Formula & Space group & System & Theory & Remark & Result & lab value \\
\hline
BiSe (bismuth monoselenide) & #225 & - & DFT-PBEsol & - & DOS near E$_{F}$ (about ±0.2 eV) 0.708 states/eV per atom; mean magnitude of the group velocity on the Fermi surface 9.994 10⁵ m/s & - \\
Ba$_{4}$ClF$_{7}$ & #6 & - & DFT (LDA) & doubtful: it includes the strain energy of another functional's geometry & ΔH$_{f}$ -3.82 eV per atom & - \\
Sn$_{3}$Ge$_{2}$Pb & #119 & - & hybrid DFT (HSE06) & - & DOS near E$_{F}$ (about ±0.2 eV) 0.047 states/eV per atom & - \\
WRu$_{3}$ & #194 & - & PBEsol+DMFT & - & largest long-lived d-shell local moment in the paramagnetic state 0.116 Bohr magnetons; maximum instantaneous local moment of a d shell 1.546 Bohr magnetons; effective mass enhancement 1.144 & - \\
Cd$_{2}$PdPtH$_{8}$ & #12 & - & DFT-PBEsol & - & cell volume per atom 9.5 Å³ per atom & - \\
InGa3N2As2 & R3m & - & DFT (LDA) & - & DOS near E$_{F}$ (about ±0.2 eV) 0.250 states/eV per atom & - \\
Ca$_{2}$La$_{4}$Sn$_{2}$CN & #139 & - & PET-MAD-S 1.6 (machine-learned potential) & - & highest phonon frequency at q = 0 for the cell used in the calculation 402.8 cm-1 & - \\
ordered Sn$_{0.5}$Ge$_{0.5}$ & #12 & - & DFT-PBEsol & - & ΔH$_{f}$ 0.08 eV per atom & - \\
GdOF & P4/nmm & - & DFT (LDA) & - & net magnetization 2.33 μB/atom & - \\
Ca$_{3}$TaN$_{3}$ & #63 & - & SG4 & doubtful & mean clamped-ion dielectric constant 12.31; mean long-wavelength refractive index 3.508 & - \\
Zr3S5Te & P3m1 & - & BEEF-vdW & - & DOS near E$_{F}$ (about ±0.2 eV) 0.244 states/eV per atom & - \\
Cd$_{3}$SnSe$_{4}$ & #121 & - & DFT (LDA) & - & ΔH$_{f}$ -0.39 eV per atom & - \\
Ti$_{3}$Zn & #223 & - & PET-OMAD-S (machine-learned potential) & - & modulus of rigidity (Hill average) 59.38 GPa; Hill-averaged Young's modulus 151.8 GPa; c$_{11}$ 205.5 GPa; c$_{12}$ 68.07 GPa; c$_{44}$ 53.86 GPa; ν$_{H}$ 0.278 & - \\
AgZnSbO4 & I-4 & - & DFT (r2SCAN) & - & crystal density 5.259 g/cm^3; average nearest-neighbor distance 1.964 Å; lattice parameter a 5.245 Å; cell parameter along the c axis 8.242 Å; mean Sb-site bond distance (CN = 4) 1.885 Å & - \\
ScMoV$_{4}$ & #216 & fixed ScMoCr$_{4}$ cell & HISS & - & lowest q = 0 optical phonon frequency ν$_{opt}$ (minus sign if imaginary) -135.1 cm-1 & - \\
Ti$_{2}$MoSb & #123 & - & DFT (LDA) & - & calculated bandgap 0.00 eV & - \\
Mn$_{5}$Ni & #189 & - & PBEsol+DMFT & - & largest long-lived d-shell local moment in the paramagnetic state 0.526 Bohr magnetons; maximum instantaneous local moment of a d shell 2.108 Bohr magnetons; effective mass enhancement 1.588 & - \\
ordered In$_{0.8}$Ga$_{0.2}$As$_{0.8}$Sb$_{0.2}$ & #119 & - & DFT (LDA) & doubtful: it includes the strain energy of another functional's geometry & ΔH$_{f}$ -0.16 eV per atom & - \\
FeB2 & Pmmn & - & hybrid DFT (HSE06) & - & cell volume per atom 7.4 Å³ per atom & FeB2 (P6/mmm): volume 8.12 Å³/atom (diffraction) \\
TlGaF$_{6}$ & #148 & - & r2SCAN+D3(BJ)-ATM & - & cell volume per atom 13.1 Å³ per atom & - \\
Ta$_{2}$O$_{5}$ (ditantalum pentoxide) & #65 & (010)-plane biaxial strain: +1.6% & DFT (r2SCAN) & - & energy relative to the unstrained structure 11.50 meV atom⁻¹; mean in-plane stress (negative in compression) 8.137 GPa & - \\
ordered CuIn$_{0.5}$Al$_{0.5}$SSe & #5 & - & DFT-PBEsol & - & calculated direct gap E$_{g}$,dir 0.503 eV & - \\
ZrPt$_{2}$S$_{2}$Te$_{4}$ & #156 & (0001)-plane biaxial strain: +1.5% & HISS & - & DOS near E$_{F}$ (about ±0.2 eV) 0.225 states/eV per atom & - \\
RbFeSe2 & C2/c & - & PBEsol+SOC & - & calculated bandgap 0.42 eV & - \\
CaAgCuSi$_{2}$ & #119 & external pressure of 1.5 GPa & HISS & - & DOS near E$_{F}$ (about ±0.2 eV) 0.236 states/eV per atom & - \\
MnNi7 & Fm-3m & - & PBEsol+DMFT & - & largest long-lived d-shell local moment in the paramagnetic state 3.585 Bohr magnetons; maximum instantaneous local moment of a d shell 3.734 Bohr magnetons & - \\
CsTiO6I & P312 & -2% biaxial strain in the (0001) plane & DFT-PBEsol & - & energy relative to the unstrained structure 9.033 meV atom⁻¹; mean in-plane stress (negative in compression) -4.241 GPa & - \\
TiZr$_{2}$Si$_{2}$ & #127 & - & DFT-PBEsol & - & cell volume per atom 17.2 Å³ per atom & - \\
LuMoO$_{4}$Cl & #2 & - & B3LYP & - & calculated direct gap E$_{g}$,dir 4.754 eV & - \\
NbPdGa & #194 & - & SevenNet-0 (machine-learned potential) & - & lowest q = 0 optical phonon frequency ν$_{opt}$ (minus sign if imaginary) 71.40 cm-1 & - \\
Fe$_{3}$Ag$_{3}$O$_{4}$ & #166 & - & DFT-PBEsol & not the ground state; without LO-TO splitting & highest Γ-point phonon frequency 586 cm-1 & - \\
CrGa & #198 & - & hybrid DFT (HSE06) & not the ground state; doubtful & lowest q = 0 optical phonon frequency ν$_{opt}$ (minus sign if imaginary) -211.6 cm-1 & - \\